alpha-dilithium oxide, oxygen-site germanium (GeO), 1 in every 16 substituted | HSE06 hybrid DFT | calculated largest energy gap near the Fermi level: 2.214 eV | cell spin magnetic moment: 2 Bohr magnetons | maximum site-projected spin moment: 0.715 Bohr magnetons [experimental value: undoped Li2O (Fm-3m): band gap = 8.0 eV (single crystal)]
CsAgSe4 in P212121, #19 | DD-RSH-CAM | calculated largest energy gap near the Fermi level: 2.476 eV | calculated HOMO-LUMO gap: 2.476 eV [experimental value: band gap = 1.63 eV (optical diffuse reflectance)]